Calculated properties

Within DFT (PBEsol), FeTaTi₂ (space group I4/mmm, #139) is found to have a near-Fermi-level density of states (DOS, window half-width ≈ 0.2 eV) of 1.139 states/eV per atom, a spin polarization near the Fermi level of 1.41 % and a maximum site-projected spin moment of 0.180 μB.

Hg₃Mg₃S₄Se₂ (space group P3m1, #156) was studied in DFT (PBEsol), where its mass per unit volume equals 5.282 g/cm³, its mean distance to the closest neighbouring atom equals 2.520 angstrom, its cell parameter a equals 4.158 angstrom, its lattice constant c equals 20.18 angstrom and its average distance from the Hg site to its 4 nearest neighbors equals 2.567 angstrom.

CrCaF₆ (space group R3̄, #148) was studied in BEEF-vdW, where its E_f equals -3.2 eV/atom.

Sr3Fe3Si2NbO14 (space group P321) (spins up-up-down) was studied in HSE06+BSE, where its binding energy Eb of the lowest-energy direct exciton equals 1.004 eV and its BSE refractive index at 589 nm equals 1.970.

Tl₂TaTi₃C₂ (space group P3m1, #156) was studied in MS0, where its computed bandgap energy equals 0.0 eV.

layered LiCrO2 (space group R-3m) (spins ferromagnetic) was studied in DFT (PBEsol), where its net magnetic moment μ equals 0.8 μB/atom.

HfCr4Al3 (space group P4/mmm) was studied in rVV10, where its net magnetic moment μ equals 1.2 μB/atom.

La₂Zr₂O₇ (lanthanum zirconate) (space group Fd3̄m, #227) (+2.4% equibiaxial strain in (111)) was studied in DFT (PBEsol), where its energy difference ΔE with respect to the unstrained lattice equals 15.17 meV atom⁻¹ and its mean in-plane normal stress in the tension-positive convention equals 6.924 GPa.

C₇Cl₅N (space group Pc, #7) was studied in HSE06+D3 (remark: doubtful), where its reciprocal of the direction-averaged inverse hole effective mass equals 3.124 mₑ.

Within BEEF-vdW, PbRhF6 (space group R-3) (on the lattice of SnRhF6) is found to have a net magnetic moment μ of 0.1 μB/atom.

Within hybrid DFT (HSE06), CoPtPd2Si5 (space group P3m1) is found to have a near-Fermi-level density of states (DOS, window half-width ≈ 0.2 eV) of 0.285 states/eV per atom.

Within r²SCAN+rVV10, C₁₀HgMn₂O₁₀ (space group P1̄, #2) is found to have a frequency of the lowest Γ-point optical mode (negative values denote imaginary frequencies) of 49.74 cm-1.

Within rVV10, C₄Cl₄S₃ (space group P1̄, #2) (at 1.5 gigapascals) is found to have an effective mass of electrons of 1.58 mₑ.

Bi₃Ba₆N₂ (space group I4/mmm, #139) (ε_[110] = +1%, uniaxial) was studied in HISS (remark: doubtful: it relaxed to a cell whose proportions differ from the given one's by over 8%), where its computed bandgap energy equals 0.0 eV.

Within hybrid DFT (HSE06), Ca5In (space group C2/m) is found to have a compression modulus of 20 GPa.

Within DFT (PBEsol), Au₂La₃ (space group P4/mbm, #127) is found to have a near-Fermi-level density of states (DOS, window half-width ≈ 0.2 eV) of 1.104 states/eV per atom and a ΔE (vs. I4/mmm phase) of -24.75 meV atom⁻¹.

MnH₁₂TeO₉ (space group R3, #146) (at 3 gigapascals) was studied in hybrid DFT (HSE06) (remark: doubtful), where its reciprocal of the direction-averaged inverse hole effective mass equals 7.936 mₑ.

Al₂PtRu₂IrMn₂ (space group P4̄m2, #115) was studied in DFT (r2SCAN), where its compression modulus equals 218 GPa.

Within hybrid DFT (HSE06), C (space group C2/m) (+1% uniaxial strain along [100], other dimensions held) is found to have a computed bandgap energy of 4.9 eV. Experiment gives unstrained C (phase not stated) a band gap of 5.4 eV.

Within rVV10, C₄H₅N₃O₅ (space group P1̄, #2) is found to have a cell parameter a of 6.236 angstrom, a b-axis lattice constant of 6.867 angstrom, a mass per unit volume of 1.804 g/cm³ and a mean distance to the closest neighbouring atom of 1.150 angstrom. When it is measured, a = 6.302, b = 6.923, c = 8.233 Å (single crystal, 170 K, single-crystal X-ray diffraction, on the paper's own axes).

Within DFT (r2SCAN), GaSc2N3 (space group Cmcm) (Cmcm order with 44% unlike pairs) is found to have a cell volume per atom of 13 Å^3/atom.

Within DFT (r2SCAN), BiLiBa (space group P6₃/mmc, #194) (strained +5.4% in shear between [0001] and [11̄00]) is found to have a reciprocal of the direction-averaged inverse hole effective mass of 0.200 mₑ, an energy difference ΔE with respect to the unstrained lattice of 7.599 meV atom⁻¹ and a shearing stress (τ) of 1.348 GPa.

FeSi₅ (space group I4/mcm, #140) was studied in DFT (PBEsol), where its elastic stiffness constant C33 equals 336.1 GPa, its elastic stiffness constant C44 equals 25.32 GPa, its Poisson's ratio (Hill) equals 0.340, its aggregate compressional wave velocity VP equals 7.181 km s⁻¹, its speed of sound (shear waves, polycrystal) equals 3.533 km s⁻¹ and its Debye temperature (elastic) equals 503.3 K.

Within MACE-MPA-0+D3(BJ) (machine-learned potential), YScN2 (space group C2) (-2% biaxial strain in the (010) plane) is found to have an energy difference ΔE with respect to the unstrained lattice of 14.34 meV atom⁻¹ and a mean in-plane normal stress in the tension-positive convention of -9.048 GPa.